Computed values

Formula	Symmetry	System	Method	Volume [Å3/atom]	expt.
V$_{4}$Mn$_{5}$Os	Cmmm	-	DFT (PBEsol)	12	-
Nb2Mo2CN3	P2/m	-	r2SCAN meta-GGA	10	-
BaAlGaO$_{4}$	Cc	-	MACE-MPA-0 (machine-learned potential)	16	-
BaCaCuAg	Amm2	-	DFT (PBEsol)	28	-
Sc$_{4}$Se$_{5}$S	Pm	-	HSE06 hybrid DFT	24	-
MgNiO2	Pmmm	-	rigid-ion Morse (force field)	9	-
RbPtO$_{6}$Cl	P312	+0.5% uniaxial strain along [0001]	SevenNet-0 (machine-learned potential)	15	-
HfV$_{2}$C$_{2}$	R$\bar{3}$m	-	r2SCAN+rVV10+SOC	11	-
Na2GaI3	Immm	-	WC	33	-
RuCu$_{2}$Al	F$\bar{4}$3m	-	HSE06 hybrid DFT	13	-
K$_{2}$AcSbTe$_{4}$	P2/m	-	DFT (PBEsol)	38	-
HfTaIn$_{4}$	P4/mmm	+2% biaxial strain in the (001) plane	rev-vdW-DF2	23	-
In$_{4}$Au$_{4}$BiSb$_{3}$	P$\bar{4}$3m	-	HSE06 hybrid DFT	26	-
Mg2STe	I-42d	-	DFT-LDA	27	-
MgHf3N4	Pm-3m	-	mBEEF	11	-
NaLiAgSb	F$\bar{4}$3m	-	PBEsol+D3(BJ)	18	-
LaAg$_{2}$Al$_{2}$	I4/mmm	+0.75% biaxial strain in the (110) plane	DFT-LDA	20	-
Cd$_{3}$Hg$_{3}$Se$_{5}$Te	P3m1	-0.5% biaxial strain in the (10-10) plane	r2SCAN meta-GGA	30	-
W$_{2}$IrCo	I4/mmm	-	vdW-DF-cx	14	-
C16 Zr$_{2}$Ni	I4/mcm	-	DFT (PBEsol)	18	volume = 18.47 Å³/atom (diffraction)
K$_{6}$B$_{2}$SbAsP$_{2}$	P1	-	DFT (PBEsol)	31	-
RbTlInNbTe4	I222	-	DFT (PBEsol)	36	-
Y$_{3}$Zn$_{2}$Ga	C2/m	-	SOGGA11	24	-
NaLi$_{2}$BiCl$_{6}$	R3	-	HSE06 hybrid DFT	24	-